DFT results

At the DFT-PBEsol level, Co₂W₂NbTa₃ in Pmm2, No. 25 shows a volume of 15.3 Å³/atom.
According to hybrid DFT (HSE06), Hg₃ZnS₂Se₂ in Fmm2, No. 42 has a computed smallest direct gap of 0.645 eV and a hole mass (harmonic mean over directions) of 0.159 m_e.
At the PBEsol+SOC level, Zn₂Pt₂Sm in P4/mmm, No. 123 shows a density of states within about 0.2 eV of the Fermi level of 2.197 states/eV per atom, a largest spin moment on one atom of 5.338 μB and a largest orbital moment on one atom, in size of 2.331 μB.
At the DFT (r2SCAN) level, AuFe₂Nb₃ in P4/mmm, No. 123 shows a density of states within about 0.2 eV of the Fermi level of 0.722 states/eV per atom, a spin polarisation near the Fermi level of 2.52 % and a largest spin moment on one atom of 1.387 μB.
At the DFT-PBEsol level, CuCo₃Se₄S₄ in C2/m, No. 12 (shear strain of +3% between the [010] and [100] directions) shows a density of states within about 0.4 eV of the Fermi level of 0.543 states/eV per atom, an energy relative to the unstrained cell of 1.225 meV/atom and a shear stress of 0.802 GPa.
According to RPA@r2SCAN, HgAsN in P3m1, No. 156 (remark: doubtful: it includes the strain energy of another functional's geometry) has a formation energy of 0.45 eV/atom.
At the HSE12 level, HfO₂ in P4₂/nmc, No. 137 shows a computed smallest direct gap of 6.943 eV. As measured, HfO2 (monoclinic, P21/c) has a smallest direct gap of 5.61 eV (powder, 300 K, diffuse reflectance).
According to DFT (LDA), FeLi₄As₂ in Immm, No. 71 has a bulk modulus of 15 GPa.
According to CHGNet 0.3.0+D3(BJ) (machine-learned potential), wadsleyite (Mg2SiO4) in Imma (at 20 GPa) has a volume of 8.6 Å³/atom. As measured, Mg2SiO4 (Imma) at ambient pressure has a volume of 9.61 Å³/atom (diffraction).
At the DFT (r2SCAN) level, Sc2PSe in Pmmn (+0.75% biaxial strain in the (001) plane) shows a lattice constant a of 3.826 Å, a lattice constant b of 5.406 Å, a lattice constant c of 7.668 Å, a density of 4.186 g/cm³, a mean distance to the nearest neighbour of 2.622 Å and a shortest distance from P to its first shell of neighbours of 2.580 Å.
According to r2SCAN-L, ZrCu₃LiTe₄ in P-43m, No. 215 (shear strain of +3.6% between the [001] and [110] directions) has a median energy of the optical transitions of 3.960 eV.
According to MACE-MPA-0 (machine-learned potential), Ni₈CoFe₃ in C2/m, No. 12 has a bulk modulus of 206 GPa.
At the DFT (r2SCAN) level, MnBiO₃ in R3m, No. 160 shows a density of 8.196 g/cm³, a mean distance to the nearest neighbour of 2.012 Å, a lattice constant a of 5.571 Å, a lattice constant c of 7.053 Å and a mean distance from the Mn site to its 6 nearest neighbours of 2.001 Å. Experiment gives MnBiO3 (perovskite) a density of 8.43 g/cm³ (from unit-cell volume).
According to GAM, PbSn₃Au₂ in Pn-3m, No. 224 has a formation energy of 0.04 eV/atom.
At the DFT (r2SCAN) level, InFe₅ in Cmmm, No. 65 shows a magnetic moment of 2.19 μB/atom.
According to WC, SnIn₂ZnP₄ in Pmm2, No. 25 (remark: doubtful: it includes the strain energy of another functional's geometry) has an energy relative to the I-42m order of 26.22 meV/atom.
According to HISS, Bi₃Tl₃Te₅Se in Cm, No. 8 has an electron effective mass of 0.13 m_e.
At the DFT (r2SCAN) level, MnHgNa₂Cl₆ in R3, No. 146 shows an electron effective mass of 0.55 m_e.
According to N12, BiAgSr₂ in P4/mmm, No. 123 (input structure: variant 1 in space group P4/mmm) (remark: without LO-TO splitting) has a highest zone-center phonon of 113 cm-1.
At the DFT-PBEsol level, CuNb₂Hf in P4/mmm, No. 123 (cell parameters taken from HfZr₂Cu) shows an elastic constant C44 of 57.23 GPa.
At the DFT-PBEsol level, Mg₆Ca₃Sb₂PAs₃ in P31m, No. 157 shows a hole mass (harmonic mean over directions) of 0.231 m_e.
At the PET-OMat-S (machine-learned potential) level, Sn₃Ge₂C₇ in P3m1, No. 156 shows an elastic constant C11 of -325.3 GPa, an elastic constant C12 of 641.7 GPa, an elastic constant C13 of 52.26 GPa, an elastic constant C33 of 347.6 GPa and an elastic constant C44 of -15.47 GPa.
At the TASK level, Al₂SeSCl₂ in Pm, No. 6 (uniaxial [010] strain of -2.4%) (remark: doubtful) shows an electron effective mass of 0.48 m_e.
According to hybrid DFT (HSE06), Pb₃Sr₂O₈ in C2/m, No. 12 has a computed band gap of 2.51 eV.